{"formula": "Hf2ZrTiO8", "sg": "Pmm2", "xc": "DFT-LDA", "remark": "doubtful: it includes the strain energy of another functional's geometry", "E_f [eV per atom]": -3.71}
{"formula": "Bi3AlGa2", "sg": "I-4m2", "xc": "revPBE", "E_f [eV per atom]": 0.00}
{"formula": "Zr3Ce", "sg": "Pm-3m", "xc": "MACE-MPA-0 (machine-learned potential)", "E_f [eV per atom]": 0.11}
{"formula": "α-CsPbI3", "sg": "Pm-3m", "xc": "DFT (PBE)", "E_f [eV per atom]": -1.17, "observed": "CsPbI3 (Pnma): formation enthalpy -538.9 kJ/mol (solution calorimetry in DMSO)"}
{"formula": "Al2GaP3", "sg": "Cc", "xc": "DFT (PBE)", "remark": "doubtful: it includes the strain energy of another functional's geometry", "E_f [eV per atom]": -0.55}
{"formula": "ordered PtIn1.5Ga0.5", "sg": "P-4m2", "xc": "MACE-MPA-0 (machine-learned potential)", "E_f [eV per atom]": -0.50}
{"formula": "HfSe2", "sg": "P42/nmc", "xc": "DFT (PBE)", "E_f [eV per atom]": -1.02}
{"formula": "CuInCs2O2", "sg": "C2/m", "xc": "DFT (PBE)", "E_f [eV per atom]": -0.89}
{"formula": "TaHf3Se8", "case": "nanosheet", "xc": "PW91", "remark": "doubtful: it includes the strain energy of another functional's geometry", "E_f [eV per atom]": -1.19}
{"formula": "Sc3Y2N5", "sg": "C2/m", "xc": "PET-OMAD-S (machine-learned potential)", "E_f [eV per atom]": -1.96}
{"formula": "NiMn2K3F9", "sg": "P63/mmc", "xc": "PBE+U", "E_f [eV per atom]": -2.89}
{"formula": "Sn2SrBaSe6", "sg": "Imm2", "xc": "LAK", "remark": "doubtful: it includes the strain energy of another functional's geometry", "E_f [eV per atom]": -0.98}